First-principles data

r²SCAN+rVV10 gives PdLiCs2Cl6 [P4/mmm] a volume per atom of 25.8 A^3/atom.
r²SCAN predicts that MgRbP [P4/nmm] has a volume per atom of 26.8 A^3/atom.
When BaH2 (Pnma) is measured, the volume is 18.54 Å³/atom (diffraction). r²SCAN gives barium hydride [P63/mmc] a volume per atom of 17.1 A^3/atom.
r²SCANh predicts that YLiRb2P2 [P-4m2] has a volume per atom of 28.7 A^3/atom.
r²SCAN+U gives LaMnSbO [P4/nmm] a volume per atom of 22.1 A^3/atom.
r²SCAN gives NaCd2ScTe4 [P-3m1] a volume per atom of 32.2 A^3/atom.
r²SCAN predicts that ThSc2SrO6 [P4/nbm] has a volume per atom of 13.1 A^3/atom.
As measured, V2NaO4 (C2/c) has a volume of 11.58 Å³/atom (293 K, diffraction). r²SCAN+U predicts that V2NaO4 [Pmm2] has a volume per atom of 11.8 A^3/atom.
r²SCAN+U gives FeInI4Br [P1] a volume per atom of 50.6 A^3/atom.
GGA-PBE predicts that InCa3 [Fm-3m] has a volume per atom of 32.8 A^3/atom.
r²SCAN predicts that Cs7Fe4As4I5 [P4/mmm] has a volume per atom of 35.1 A^3/atom.
r²SCAN predicts that Y4AsP2 [I-42d] has a volume per atom of 22.5 A^3/atom.
GGA-PBE predicts that Ni2Se [Fm-3m] has a volume per atom of 14.2 A^3/atom.
r²SCAN gives Ac2TeI4 [C2/m] a volume per atom of 41.7 A^3/atom.
r²SCAN gives Sc2FeIr4SiB2 [P4/mbm] a volume per atom of 12.5 A^3/atom.
r²SCAN+U gives Sr2CeZrO6 [P21/c] a volume per atom of 14.9 A^3/atom.
r²SCAN gives BeMnBaP2 [P42/mmc] a volume per atom of 19.7 A^3/atom.
r²SCAN predicts that phosphorus oxynitride [P41] has a volume per atom of 12.3 A^3/atom.
GGA-PBE predicts that Fe7B3 [P63mc] has a volume per atom of 9.4 A^3/atom.
r²SCAN gives Pt2BeAl [P21] a volume per atom of 13.3 A^3/atom.
r²SCAN gives CuGe4P3 [C2221] a volume per atom of 20.0 A^3/atom.
r²SCAN gives AgRb2BrF8 [Immm] a volume per atom of 16.6 A^3/atom.
r²SCAN+U gives Mn2NiGeO6 [R3] a volume per atom of 9.8 A^3/atom.
Measurements on V2O5 (Pmmn) find a volume of 12.80 Å³/atom (292 K, diffraction). r²SCAN+rVV10 gives vanadium(V) oxide [Cmcm] a volume per atom of 14.0 A^3/atom.
r²SCAN gives NbTlO4 [C2/c] a volume per atom of 12.4 A^3/atom.
r²SCAN predicts that Bi2GdLi2Na [P-3m1] has a volume per atom of 24.5 A^3/atom.
r²SCAN predicts that Np2In5Bi [Pbam] has a volume per atom of 26.1 A^3/atom.
Measurements on CdCN2 (R-3m) find a volume of 13.10 Å³/atom (diffraction). r²SCAN+rVV10 predicts that cadmium cyanamide [P63/mmc] has a volume per atom of 13.0 A^3/atom.
r²SCAN gives IrMn3H [Pmm2] a volume per atom of 11.8 A^3/atom.
r²SCAN predicts that NiAsP [Cc] has a volume per atom of 16.2 A^3/atom.
r²SCAN predicts that RuAgCl6 [R-3] has a volume per atom of 23.2 A^3/atom.
r²SCAN+U gives Cr2MnO2F4 [P42/mnm] a volume per atom of 11.3 A^3/atom.